First-principles data

| Crystal | Symmetry | System | Functional | Remark | Result | observed |
|---|---|---|---|---|---|---|
| MoP3TaW | Pmm2 | neutral Ta self-interstitial (Ta_i), 48-atom cell, from the pure elements | DFT (r2SCAN) | - | E_form 6.86 eV | - |
| N5Ta3W2 | P-6m2 | neutral vacancy on the N sublattice (V_N) (site 2 of 3), 40-atom cell, from the pure elements | hybrid DFT (HSE06) | doubtful: it includes the strain energy of another functional's geometry | E_form 1.38 eV | - |
| AlCu | P21/m | - | PET-OMAD-S (machine-learned potential) | - | atomic volume 13.3 Å³/atom | AlCu (C2/m): volume 14.03 Å³/atom (diffraction) |
| GdAuCu4 | F-43m | Zn substituting for Cu, 1 in 16 | OFR2 | doubtful: it includes the strain energy of another functional's geometry | substitutional energy -0.21 eV | - |
| Ti2RhN | R-3m | (11-20) surface, 4.4 Å film | DFT-PBEsol | - | surface energy 2.58 J/m2 | - |
| Li2HgBr4 | P-42m | In substituting for Hg, 1 in 4 | mBEEF | doubtful: it includes the strain energy of another functional's geometry | substitutional energy -0.32 eV | - |
| PbSn2Ti3Zr3 | P-62m | - | PET-OMat-S (machine-learned potential) | - | enthalpy of formation -0.33 eV/atom | - |
| molybdenum diphosphide (MoP2) | Cmc21 | - | MS-PBEl | - | average DOS within approximately ±0.4 eV of the Fermi level 0.161 states/eV per atom | - |
| ordered In0.25Al0.75P0.75As0.25 | Pmm2 | neutral vacancy on the P sublattice (V_P) (site 3 of 3), 64-atom cell | Hartree-Fock | - | total spin magnetic moment of the cell 1 Bohr magnetons; highest spin moment of any atom 0.162 Bohr magnetons | - |
| Cu3S4Sb | P-43m | substitutional Pt impurity at the Cu site (Pt_Cu), 1 in 12 | DFT (r2SCAN) | - | average DOS within approximately ±0.4 eV of the Fermi level 0.371 states/eV per atom | - |
| chalcopyrite copper indium telluride | - | substitutional Bi impurity at the Te site (Bi_Te), 5% Bi | DFT (r2SCAN) | - | lattice parameter along the a axis 6.238 Å; lattice parameter c 12.49 Å; mean dopant-site bond length (CN = 4) 2.736 Å; relative change in volume per atom 0.205 % | - |
| yttrium arsenate (YAsO4) | P6222 | - | DFT (r2SCAN) | - | atomic volume 23.0 Å³/atom | YAsO4 (I41/amd): volume 12.40 Å³/atom (diffraction) |
| C2Ge3 | Imm2 | - | DFT (LDA) | - | average DOS within approximately ±0.2 eV of the Fermi level 0.058 states/eV per atom | - |
| cesium dibromoiodide (CsIBr2) | R-3m | (10-10) surface, 14.8 Å film | DFT-PBEsol | - | electron affinity 3.98 eV | - |
| CaPd7Ta8 | Cm | middle pair | PET-OMat-S (machine-learned potential) | - | E_int of the pair (< 0 for attraction) -0.146 eV | - |
| Li2Ba2ZrS5 | C2/m | - | DFT-PBEsol | - | enthalpy of formation -1.81 eV/atom | - |
| orthorhombic lanthanum titanium trioxide | Pnma | substitutional H impurity at the O site (H_O) (4-fold site), 1 in 24 | DFT (LDA) | doubtful: it includes the strain energy of another functional's geometry | substitutional energy 5.52 eV | - |
| ordered Ga0.75Al0.25P0.25As0.75 | Pmm2 | substitutional Hg impurity at the Al site (Hg_Al), 1 in 4 | hybrid DFT (HSE06) | doubtful | substitutional energy 2.38 eV | - |
| AgAsBiCuSr2 | Cm | - | PET-OMat-S (machine-learned potential) | - | enthalpy of formation -0.63 eV/atom | - |
| ordered Ge6.5Si0.5C | P1 | substitutional Sb impurity at the Ge site (Sb_Ge) (site 2 of 13), 1 in 26 | DFT-PBEsol | - | calculated E_LUMO − E_HOMO 0.000 eV | - |
| CoNi5 | P-6m2 | - | DFT-PBEsol | without LO-TO splitting | highest optical phonon frequency at Γ 312 cm^-1 | - |
| BaBiLaNiO6 | Cm | - | HISS+SOC | - | calculated widest band gap in the vicinity of the Fermi level 0.457 eV; calculated E_LUMO − E_HOMO 0.457 eV | - |
| ordered Hg0.5Zn0.5S0.5Te0.5 | Cm | - | DFT-PBEsol | - | maximum phonon frequency at Γ (simulation cell) 254.9 cm^-1 | - |
| AlMgY4Zn2(10-10) surface | R-3m | 5.9 Å film | HSEsol | - | electron work function 3.33 eV | - |
| CoF6LiMgNa | R3 | - | DFT-PBEsol | - | transverse acoustic velocity vT in polycrystalline form 3.145 km/s; elastic Debye temperature θD 469.7 K | - |
| Na2SrCoO4 | I-4 | - | hybrid DFT (HSE06) | - | atomic volume 13.5 Å³/atom | - |
| BaGa2Mg5(010) surface | Immm | 12.2 Å film | HSE12 | doubtful | average DOS within approximately ±0.2 eV of the Fermi level 0.360 states/eV per atom | - |
| CrNb4Si3 | - | (101) surface slab, about 9 Å thick, with Ta for the outermost Nb | DFT-PBEsol | - | electron work function 4.31 eV | - |
| Sc4IrCu2In | R-3m | (11-20) surface, 7.0 Å film | DFT (r2SCAN) | - | average nearest-neighbor distance ⟨dNN⟩ 2.710 Å; slab thickness d between the centres of the outermost atoms 5.279 Å; shortest interatomic distance 2.603 Å | - |
| C3CaMg | Pmn21 | - | AM05 | - | conduction-band effective mass 0.59 m₀ | - |
| LiHfPtAl | F-43m | Zn substituting for Al, 1 in 8 | DFT-PBEsol | - | calculated widest band gap in the vicinity of the Fermi level 1.356 eV; calculated E_LUMO − E_HOMO 0.000 eV | - |
| Fe6PtNi2 | C2/m | - | PET-OMat-S (machine-learned potential) | - | atomic volume 12.1 Å³/atom | - |